First-principles data

[r²SCAN] monoclinic SrCaPd2Ge2 (space group P21): cell volume per atom = 23 A^3/atom
[GGA-PBE] orthorhombic Cs4PbMnS4 (space group I222): maximum local magnetic moment = 4.04 μ_B, saturation magnetic polarisation Js = 0.00 T, energy of the lowest non-ferromagnetic order relative to the ferromagnetic state = -1 meV per magnetic atom
[r²SCAN] cubic NaBeF3 (space group P213): magnetization M = 0.0 μB per atom
[r²SCAN] TiV4C4 (space group I4/m): magnetization M = 0.0 μB per atom
[r²SCAN] tetragonal TiNbN2 (space group I41/amd): density = 6.91 g/cm^3, decomposition energy ΔEd (compound minus competing phases) = 108 meV atom⁻¹, cohesion energy = 6.71 eV/atom, electronic DOS g(EF) = 0.44 per eV per atom
[r2SCAN+U+rVV10] triclinic HgFeF6 (space group P-1): cell volume per atom = 13 A^3/atom
[HSE06] tetragonal AgInAt4 (space group I-4): calculated Eg (direct) = 2.40 eV, density = 5.86 g/cm^3, decomposition energy ΔEd (compound minus competing phases) = -28 meV atom⁻¹
[r²SCAN] hexagonal Zr2BeB3 (space group P-6m2): density = 5.66 g/cm^3, decomposition energy ΔEd (compound minus competing phases) = 43 meV atom⁻¹, cohesion energy = 6.45 eV/atom, electronic DOS g(EF) = 0.27 per eV per atom
[HSE06] tetragonal NiPt3S4 (space group P42/m): calculated Eg (direct) = 1.49 eV
[r²SCAN] orthorhombic KNaFeO(PO4) (space group Pbcn): density = 3.27 g/cm^3, decomposition energy ΔEd (compound minus competing phases) = 23 meV atom⁻¹, cohesion energy = 4.89 eV/atom
[HSE06] orthorhombic NiHfS2 (space group Pnma): calculated Eg (direct) = 0.71 eV, calculated E_gap with SO coupling = 0.67 eV
[r2SCAN+rVV10] inverse trirutile Mn2TeO6 (space group P42/mnm): density = 5.74 g/cm^3, decomposition energy ΔEd (compound minus competing phases) = 39 meV atom⁻¹, cohesion energy = 4.67 eV/atom; vs observed: density = 5.72 g/cm³ (trirutile, powder, X-ray density)
[GGA-PBE] wurtzite BP (space group P63mc): density = 2.95 g/cm^3, decomposition energy ΔEd (compound minus competing phases) = 11 meV atom⁻¹, cohesion energy = 5.28 eV/atom; vs observed: BP (F-43m): cohesive energy = 5.14 eV per atom (with the zero-point energy taken out); BP (cubic, F-43m): density = 2.97 g/cm³
[PBEsol+DMFT at 600 K] rhombohedral HgNi3SbO8 (space group R-3m), double counting: following, kelvin: 600: proportion of states on the magnetic ions at that gap's poorer edge = 0.0 %
[r²SCAN] monoclinic LaAlMo2O6 (space group C2/m): cell volume per atom = 13 A^3/atom
[r2SCAN+U+rVV10] trigonal MnMoBr6 (space group P312): cell volume per atom = 28 A^3/atom
[GGA-PBE] cubic Pd2MnSn (space group Fm-3m): maximum local magnetic moment = 3.96 μ_B, saturation magnetic polarisation Js = 0.74 T, Fermi-level spin polarization magnitude = 13 %, energy of the lowest non-ferromagnetic order relative to the ferromagnetic state = 30 meV per magnetic atom; vs observed: ordered moment = 4.23 μB (for Mn, magnetic and neutron diffraction study), saturation moment per atom = 1.058 μB (saturation magnetisation)
[HSE06] hexagonal SrI2 (space group P63/m): calculated electronic band gap = 5.0 eV
[r2SCAN+rVV10] monoclinic K2GeTeS2 (space group C2/m): gravimetric O2 uptake in the first step = 1.4 %
[HSE06] Cs2BaGe4 (space group P3m1): calculated Eg (direct) = 1.06 eV
[r²SCAN] tetragonal Ba5Te3F4 (space group P4/mmm): E_form = -3.1 eV/atom
[r2SCAN+rVV10] tetragonal Hf5Co4Te2 (space group I4/mmm): cell volume per atom = 19 A^3/atom
[r2SCAN+U+rVV10] monoclinic Mn2O2(SeO3) (space group P21/m): E_form = -1.6 eV/atom
[GGA-PBE] tetragonal CoNiB2 (space group I41md): calculated electronic band gap = 0.0 eV